First-principles data

crystal	space group	system	expt.	method	remark	result
Cu$_{3}$Au$_{2}$Ag$_{3}$Sn$_{4}$	P2/m	-	-	r2SCAN+rVV10	doubtful: it includes the strain energy of another functional's geometry	formation energy 0.07 eV per atom
beta-Ge$_{3}$N$_{4}$	-	-	Ge3N4 (phase not stated): static permittivity 6.5 (film)	DFT (PBE)	-	static dielectric constant 10.3
Heusler MnRu2Si	Fm-3m	-	-	MACE-MPA-0 (machine-learned potential)	not the ground state	formation energy -0.48 eV per atom
w-InN	-	(10$\bar{1}$0) biaxial strain, ε = -3%	unstrained InN (P63mc): volume 15.39 Å³/atom (diffraction)	PET-OMat-S (machine-learned potential)	-	volume 15.5 Å³ per atom
GaBP$_{2}$	P$\bar{6}$m2	-	-	rSCAN	-	electron effective mass 0.36 electron masses
GaP	F-43m	on the lattice of GaAs	unstrained GaP (zinc blende, F-43m): highest zone-centre phonon 367 cm⁻¹ (Raman spectroscopy)	DFT (PBEsol)	without LO-TO splitting	highest zone-center phonon 306 cm⁻¹
ordered Hf$_{0.5}$Zr$_{0.5}$N	P4/mmm	-	-	DFT (PBEsol)	-	formation energy -1.96 eV per atom
In$_{2}$Ga$_{3}$AlN$_{6}$	P3m1	-	-	r2SCAN meta-GGA	-	bulk modulus 173 GPa
Li$_{8}$SnO$_{6}$	P6$_{3}$cm	-	Li8SnO6 (R-3): volume 8.77 Å³/atom (diffraction)	DFT-LDA	-	volume 9.3 Å³ per atom
HgZnSTe	P3m1	-	-	SevenNet-0 (machine-learned potential)	-	shear modulus (Hill average) 10.07 GPa; Young's modulus (Hill average) 28.00 GPa; elastic constant C11 51.76 GPa; elastic constant C12 37.66 GPa; elastic constant C13 34.24 GPa; elastic constant C33 71.94 GPa
RuFe$_{2}$Co	P4/mmm	-	-	DFT (PBEsol)	-	density 9.610 g/cm³; mean distance to the nearest neighbour 2.455 Å; lattice constant a 2.847 Å; lattice constant c 5.792 Å; mean distance from the Co site to its 14 nearest neighbours 2.616 Å
Ag$_{3}$In$_{3}$SnSb	Pm	(010) biaxial strain, ε = -1.2%	-	r2SCAN meta-GGA	-	density of states within about 0.2 eV of the Fermi level 0.353 states/eV per atom; energy relative to the unstrained cell 0.760 meV/atom; mean in-plane stress, positive in tension -0.469 GPa